compound & space group & case & method & result & measured \\
\hline
ilmenite-type MgGeO$_{3}$ & - & - & HLE16 & calculated lowest direct bandgap 4.559 eV & MgGeO3 (Pbca): optical gap 5.68 eV (polycrystal, 295 K, diffuse reflectance) \\
monoclinic Ca$_{4}$SeSF$_{4}$ & C2/m, monoclinic & - & r²SCAN & formation enthalpy -3.46 eV per atom & - \\
V4SiTe8 & F-43m & - & r²SCAN & electronic DOS in a window of about ±0.4 eV centered on the Fermi energy 0.444 states/eV per atom; spin polarization near the Fermi level 81.80 %; highest spin moment of any atom 2.125 μ_B & - \\
SrCaWMoO8 & I-4 & - & PET-OMat-S (machine-learned potential) & C$_{44}$ 26.32 GPa; Poisson's ratio (Voigt–Reuss–Hill average) 0.314; longitudinal wave velocity of the polycrystalline aggregate 4.528 km s⁻¹; transverse acoustic velocity v$_{T}$ in polycrystalline form 2.358 km s⁻¹; Debye temperature from elastic constants 323.1 K & - \\
BaCaBiSbO6 & R3 & - & GGA-PBEsol & bulk modulus 123 GPa & - \\
tetragonal Sr$_{2}$Mn$_{2}$OTe$_{2}$F$_{2}$ & I4/mmm, tetragonal & - & HSE & calculated bandgap energy 2.39 eV & - \\
Lu4TeS5 & Pm & - & HSE & formation enthalpy -2.08 eV per atom & - \\
monoclinic PtSiS$_{3}$ & C2/m, monoclinic & - & HSE & calculated bandgap energy 2.70 eV & - \\
monoclinic K$_{3}$Bi$_{3}$TeS$_{2}$Se$_{3}$ & Cm, monoclinic & - & r²SCAN & static dielectric constant 46.9 & - \\
tetragonal intermetallic BaAgGa & P4/nmm, tetragonal & - & GGA-PBEsol & bulk modulus 26 GPa & - \\
monoclinic Ga$_{3}$AlPN$_{3}$ & Pm, monoclinic & +0.8% axial strain in the [100] direction & HSE & calculated lowest direct bandgap 0.694 eV; strain energy 0.767 meV/atom; uniaxial stress (+ tensile, − compressive) 2.355 GPa & - \\
monoclinic Hf$_{2}$ZrS$_{2}$Se$_{4}$ & C2/m, monoclinic & - & DD-RSH-CAM & calculated lowest direct bandgap 1.572 eV & - \\